Q: What does r²SCAN+rVV10 give for GeSiC3 [R-3m] (remark: without LO-TO splitting)?
A: The highest optical phonon frequency at Γ is 1186 cm^-1.

Task: estimate the GGA-PBEsol result for orthorhombic Zn2PbTe3 [Imm2, no. 44].
Answer: harmonic average of the effective mass of holes over crystal directions 0.349 m₀

Task: estimate the r²SCAN+rVV10 result for cubic GaNiAs [F-43m, no. 216].
Answer: heat of formation -0.29 eV atom⁻¹

Task: estimate the GGA-PBEsol result for orthorhombic Na2RbP [Pmmn, no. 59] (in the CsNa2P lattice) (remark: doubtful: the gap is so narrow that the bands may be crossed or inverted).
Answer: calculated bandgap 0.07 eV

Q: What does rev-vdW-DF2 give for trigonal PtHf3S3Se5 [P3m1, no. 156] (remark: doubtful: it includes the strain energy of another functional's geometry)?
A: The heat of formation is -1.20 eV atom⁻¹.

Task: estimate the HSE result for tetragonal Bi3GaZr2 [P-4m2, no. 115].
Answer: mean density of states in a window of roughly ±0.2 eV centred on E_F 0.342 states/eV per atom

Q: What does r²SCAN give for In3GaPSb3 [R3m] (at 2 GPa)?
A: The mean atomic volume is 30.1 Å³ per atom.

Task: estimate the DFT-LDA result for rhombohedral ordered Cd0.5Zn0.5SnO3 [R3, no. 146] (remark: doubtful: it includes the strain energy of another functional's geometry).
Answer: heat of formation -1.81 eV atom⁻¹

Task: estimate the r²SCAN result for Rb2KTeH [P4/mmm].
Answer: minimum optical phonon frequency ω_min at the Γ point (imaginary modes negative) 42.51 cm^-1, mean high-frequency relative permittivity 3.571, n_avg (long-wavelength limit, mean over directions) 1.890 and linear birefringence (e-ray index minus o-ray index) -0.012

Q: What does DFT-LDA give for MgTe [F-43m] (+2.4% biaxial strain in the (001) plane)?
A: The E(ε) − E(0) is 3.693 meV per atom and the avg. in-plane stress (+ = tension) is 0.758 GPa.

Q: What does r²SCAN give for orthorhombic PtV2Si2 [Immm, no. 71] (in the V2NiSi2 lattice)?
A: The mean density of states in a window of roughly ±0.2 eV centred on E_F is 0.478 states/eV per atom.

Task: estimate the OFR2 result for bixbyite-type Al2O3.
Answer: heat of formation -3.06 eV atom⁻¹
Experiment gives Al2O3 (phase not stated) a formation enthalpy of -1676 kJ/mol, or -3.474 eV/atom (298.15 K).

Task: estimate the TASK result for monoclinic Cd2Cs2SSe2 [C2/m, no. 12] (+2% biaxial strain in (100), no Poisson relaxation).
Answer: calculated E_g^dir 2.884 eV

Task: estimate the r²SCAN+D3(BJ)-ATM result for InTaTe4 [P2/c].
Answer: mean atomic volume 30.9 Å³ per atom

Q: What does HSE give for ilmenite SnZnO3 (uniaxial strain ∥ [0001]: +1.2%)?
A: The calculated bandgap is 3.40 eV.
When unstrained SnZnO3 (R-3) is measured, the band gap is 3.7 eV (powder, optical absorption).

Task: estimate the r²SCAN result for LiLa2AgO2Se2 [P-4m2] (remark: doubtful: two programs disagree under PBEsol).
Answer: linear birefringence (e-ray index minus o-ray index) -0.075

Task: estimate the PBE0 result for rhombohedral CdBaO2 [R-3m, no. 166].
Answer: calculated bandgap 3.63 eV

Task: estimate the GGA-PBEsol result for orthorhombic PtCuRu2O8 [Immm, no. 71] (under biaxial strain of -1.5% in the (100) plane).
Answer: mean density of states in a window of roughly ±0.4 eV centred on E_F 0.618 states/eV per atom, E(ε) − E(0) 4.575 meV per atom and avg. in-plane stress (+ = tension) -4.917 GPa

Q: What does r²SCAN give for CaMgSF2 [P4mm]?
A: The calculated density is 2.778 g/cm^3, the average nearest-neighbor distance ⟨d_NN⟩ is 2.171 Å, the unit-cell parameter a is 3.790 Å, the lattice parameter c is 5.593 Å and the Ca-site bond length averaged over the 8 nearest neighbours is 2.679 Å.

Q: What does r²SCAN give for Sr2MgSb2 [Cmc21] (remark: without LO-TO splitting)?
A: The highest optical phonon frequency at Γ is 253 cm^-1.

Q: What does Stillinger-Weber (force field) give for monoclinic ordered Cd0.5Hg0.5Se0.5Te0.5 [Pm, no. 6] (uniaxial strain ∥ [001]: -0.8%)?
A: The mean atomic volume is 30.7 Å³ per atom.

Task: estimate the HSE result for tetragonal RhCaSi3 [I4mm, no. 107] (in the CaRhGe3 lattice).
Answer: calculated bandgap 0.00 eV

Q: What does r²SCAN give for hexagonal BaBr2 (uniaxial strain ∥ [1-100]: -1.5%)?
A: The mean transverse strain ε_trans is 0.562 %.

Q: What does SevenNet-l3i5 (machine-learned potential) give for trigonal Ta2BaO6 [P-31m, no. 162] (under biaxial strain of +1.5% in the (11-20) plane)?
A: The E(ε) − E(0) is 3.014 meV per atom and the avg. in-plane stress (+ = tension) is 1.972 GPa.